Experimentally, VSn2 (Fddd) has a volume of 20.24 Å³/atom (diffraction). Within GGA-PBE, hexagonal V-Sn compound VSn$_{2}$ (P6$_{4}$22) is found to have a volume of 20 Å³ per atom.
hexagonal manganese rhodium germanide (MnRhGe) (P$\bar{6}$2m) (-1% [1$\bar{1}$00] uniaxial strain) was studied in GGA-PBEsol, where its average transverse strain equals 0.405 %.
monoclinic diiodine pentoxide (P2$_{1}$/c) was studied in MACE-MPA-0 (machine-learned potential), where its volume equals 17 Å³ per atom.
Within MACE-MPA-0 (machine-learned potential), SrAs2O6 (P-31m) is found to have a G$_{VRH}$ of 56.20 GPa, a modulus of elasticity (Hill average) of 144.1 GPa, an elastic constant C$_{11}$ of 260.1 GPa, an elastic constant C$_{12}$ of 107.8 GPa, an elastic constant C$_{13}$ of 46.91 GPa and an elastic constant C$_{33}$ of 139.1 GPa.
monoclinic SnSiGe$_{2}$ (Cm) (+1% [100] uniaxial strain) was studied in GFN1-xTB (tight binding), where its strain energy equals 0.687 meV per atom and its uniaxial stress (+ tensile, − compressive) equals 0.867 GPa.
A sheet of Sb2O2ClBr (+4.8% uniaxial strain in its plane, at right angles to a shortest lattice vector) was studied in GGA-PBEsol, where its in-plane lateral strain equals -1.662 %.
Within GGA-PBE, cubic TlO$_{4}$Cl (F$\bar{4}$3m) (ε$_{biax}$ = +1.5% in the (001) plane) is found to have a m$_{e}$* of 0.81 mₑ.
Within PBE+D3(BJ), trigonal Sn$_{2}$S$_{3}$Se (P3m1) (ε$_{biax}$ = -0.75% in the (0001) plane) is found to have a cell length a of 3.685 Å, a c of 23.62 Å, a calculated density of 4.932 g/cm^3, an average nearest-neighbor distance of 2.606 Å, a shortest Se nearest-neighbour distance of 2.685 Å and a longest Se bond length in the first coordination shell of 2.687 Å.
SiNb3C2N2 (P-6m2) was studied in MACE-MPA-0 (machine-learned potential), where its lowest ω$_{opt}$(Γ) (< 0 if imaginary) equals -302.4 1/cm.
KMgYH6 (P3m1) was studied in MACE-MPA-0 (machine-learned potential), where its ΔE$_{f}$ equals -0.3 eV atom⁻¹.
Within HSE06@PBE, monoclinic aluminium chloride (C2/m) is found to have a calculated min. direct gap of 6.682 eV.
Measurements on TlI (Pm-3m) find a volume of 36.99 Å³/atom (diffraction). Within PBE+SOC, CsCl-type TlI (Pm-3m) is found to have a volume of 39 Å³ per atom.
Within GGA-PBEsol, a sheet of TiSTe (-1.5% uniaxial strain in its plane, at right angles to a shortest lattice vector) is found to have a workfunction of 5.0 eV.
Within r²SCAN, In4As3P (P-43m) is found to have a volume of 28 Å³ per atom.
Within GGA-PBE, orthorhombic Hf-W compound HfW (Cmmm) is found to have a density of electronic states g(E) within roughly 0.2 eV on either side of the Fermi level of 1.187 states/eV per atom, an average electron speed at the Fermi level of 4.982 10⁵ m/s, a G$_{VRH}$ of 60.26 GPa, a modulus of elasticity (Hill average) of 162.8 GPa, a Poisson's ratio ν$_{H}$ in the Hill approximation of 0.350 and an isotropic aggregate V$_{P}$ of 4.001 km s⁻¹.
orthorhombic HgCdPCl (Pmm2) ((010) biaxial strain, ε$_{∥}$ = +2.4%, ε$_{⊥}$ = 0) was studied in PBEsol+D3, where its m$_{e}$* equals 0.18 mₑ.
Within PET-OMat-S (machine-learned potential), orthorhombic In$_{7}$P$_{6}$As (Imm2) (-1% [001] uniaxial strain) is found to have a strain energy of 0.426 meV per atom and a uniaxial stress (+ tensile, − compressive) of -0.509 GPa.
Within LDA, rhombohedral scandium gallium nitride (ScGaN$_{2}$) (R$\bar{3}$m) (ε$_{biax}$ = +0.5% in the (0001) plane) is found to have a volume of 10 Å³ per atom.
monoclinic indium gallium aluminum nitride (In$_{3}$Ga$_{2}$Al$_{3}$N$_{8}$) (Pm) was studied in r²SCAN, where its hole effective mass m$_{h}$* harmonically averaged over directions equals 0.532 mₑ.
Within GGA-PBEsol, tetragonal ruthenium nitride (Ru$_{4}$N$_{3}$) (I4/mmm) is found to have a density of electronic states g(E) within roughly 0.2 eV on either side of the Fermi level of 1.078 states/eV per atom.
Within PW91, LuLaSn6 (P4/mmm) is found to have a density of electronic states g(E) within roughly 0.2 eV on either side of the Fermi level of 0.552 states/eV per atom.
tetragonal lanthanum titanium iron oxide (La$_{2}$TiFeO$_{6}$) (P4/mmm) was studied in MACE-MPA-0 (machine-learned potential), where its volume equals 12 Å³ per atom.
In the lab, SrPb (Cmcm) shows a = 5.018, b = 12.23, c = 4.648 Å (diffraction, on the paper's own axes). SrPb (Cmcm) was studied in r²SCAN, where its cell length a equals 5.115 Å, its lattice constant b equals 12.22 Å, its c equals 4.680 Å, its calculated density equals 6.693 g/cm^3 and its average nearest-neighbor distance equals 3.291 Å.
Within SevenNet-0 (machine-learned potential), cubic V-Zn compound VZn$_{3}$ (Pm$\bar{3}$m) ((001) biaxial strain, ε$_{∥}$ = -4.5%, ε$_{⊥}$ = 0) (remark: without LO-TO splitting) is found to have a highest-frequency Γ mode without LO–TO splitting of 260 1/cm.
Within GGA-PBE, trigonal divanadium nitride (P$\bar{3}$m1) is found to have a density of electronic states g(E) within roughly 0.2 eV on either side of the Fermi level of 0.552 states/eV per atom and an average electron speed at the Fermi level of 4.026 10⁵ m/s.
MgCdS2 (P3m1) was studied in HSE06@PBE, where its calculated VBM–CBM gap equals 3.1 eV.
Within GW (G0W0 from PBE), BC2N (Pmm2) (+4.5% uniaxial strain along [010], other dimensions held) is found to have a calculated min. direct gap of 2.594 eV.
Measurements on BaSnO3 (Pm-3m) find a = 4.112 Å (cubic perovskite) and a density of 7.24 g/cm³ (cubic, 298 K). Within GGA-PBEsol, cubic barium stannate (optimized from Pm-3m input geometry) is found to have a cell length a of 4.132 Å, a calculated density of 7.154 g/cm^3, an average nearest-neighbor distance of 2.237 Å and a minimum pair distance r$_{min}$ around Sn sites of 2.066 Å.
hexagonal calcium hydride bromide (P6$_{3}$/mmc) was studied in GW (G0W0 from PBE), where its calculated min. direct gap equals 5.620 eV.
In the lab, HfC (Fm-3m) shows a shear modulus of 182 GPa (NaCl type, 298 K, sample density 11.94 g/cm3, not fully dense), a Young's modulus of 460 GPa, a C11 of 500 GPa, a C12 of 114 GPa (B1 NaCl, 298 K) and a C44 of 180 GPa. rock-salt hafnium carbide was studied in GGA-PBE, where its density of electronic states g(E) within roughly 0.2 eV on either side of the Fermi level equals 0.140 states/eV per atom, its G$_{VRH}$ equals 182.8 GPa, its modulus of elasticity (Hill average) equals 437.9 GPa, its elastic constant C$_{11}$ equals 515.7 GPa, its elastic constant C$_{12}$ equals 104.3 GPa and its elastic constant C$_{44}$ equals 169.0 GPa.
HfPtS4 (P2/m) was studied in PBE0@PBE, where its calculated min. direct gap equals 2.432 eV.
tetragonal Ru-Ni-Cu compound RuNiCu (I4mm) (lattice fixed to that of CoNiCu) was studied in GGA-PBE, where its density of electronic states g(E) within roughly 0.2 eV on either side of the Fermi level equals 1.064 states/eV per atom and its average electron speed at the Fermi level equals 3.261 10⁵ m/s.